Simulation summary

| crystal | space group | case | functional | result | lab value |
|---|---|---|---|---|---|
| TiNiSi2 | P4/mmm | - | DFT (PBEsol) | cell length a 3.771 Å; c-axis length 3.497 Å | - |
| TaVO5 | Pnma | - | DFT (r2SCAN) | cell length a 11.92 Å; unit cell dimension b 5.560 Å; c-axis length 6.985 Å | a = 11.86, b = 5.516, c = 6.928 Å (diffraction, on the paper's own axes) |
| AlGaN2 | - | (100)-oriented film, ~10 Å thick ({11-20} of the parent hexagonal lattice) | DFT (PBE) | cell length a 5.136 Å; unit cell dimension b 5.495 Å; avg. NN distance rNN 1.871 Å; thickness d from the bottommost to the topmost atom 8.040 Å | - |
| LN-type SnZnO3 | - | Sb substituting for Sn, site fraction 1/8 | DFT (r2SCAN) | cell length a 5.287 Å; c-axis length 14.07 Å; avg. dopant–NN distance (6 neighbors) 2.035 Å; relative change in volume per atom 0.988 % | - |